First-principles data

TPSS predicts that Cd$_2$SbCl in R3m has a calculated E$_g$ of 0.00 eV.
HSE predicts that Hg$_6$PbZnS$_8$ in Pm (with the lattice vectors of ZnPbHg$_6$Se$_8$) has a calculated E$_g$ of 0.81 eV.
HSE predicts that BiCa$_2$KO$_5$ in Immm (remark: doubtful: two programs disagree under PBEsol) has a calculated E$_g$ of 2.99 eV.
HSE12 predicts that In4GaN5 in I-4 (-1.2% biaxial strain in the (001) plane) has a calculated E$_g$ of 1.26 eV. In experiments on Ga0.2In0.8N (alloy, P63mc), the band gap is 0.98 eV (film, 10 K, photoluminescence).
HISS gives IrGe$_4$ in P3$_1$21 ((0001) biaxial strain, ε = -3%) a calculated E$_g$ of 0.00 eV.
r²SCAN gives AlMn$_2$ in P$\bar{6}$2m a calculated E$_g$ of 0.00 eV.
HSE predicts that Al$_2$LuYO$_6$ in P$\bar{3}$m1 (-1% [1$\bar{1}$00] uniaxial strain) has a calculated E$_g$ of 5.34 eV.
MN12-SX predicts that PdNa$_2$Cl$_6$ in R$\bar{3}$ has a calculated E$_g$ of 2.70 eV.
HSE gives SnPtSe$_3$ in C2/m a calculated E$_g$ of 1.58 eV.
HSE06+D3(BJ) predicts that C14H30Cl2N4O8 in P1 (at 4 GPa) has a calculated E$_g$ of 6.23 eV.
r²SCAN gives minium (Pb$_3$O$_4$) (-2.4% [110] uniaxial strain) a calculated E$_g$ of 1.45 eV. When unstrained Pb3O4 (red lead, P42/mbc) is measured, the band gap is 2.14 eV.
HSE06+D3(BJ) predicts that CuScP$_2$Se$_6$ in P$\bar{3}$1c has a calculated E$_g$ of 1.70 eV.
r²SCAN+SOC predicts that Pt7Al in Fm-3m (at 4 GPa) has a calculated E$_g$ of 0.00 eV.
LC-ωPBE gives LaBaO$_6$I in P312 a calculated E$_g$ of 9.22 eV.
HISS gives Rh2In2Sn in P-3m1 a calculated E$_g$ of 0.00 eV.
rVV10 gives Rb2K2ZnBi2 in R-3m a calculated E$_g$ of 0.29 eV.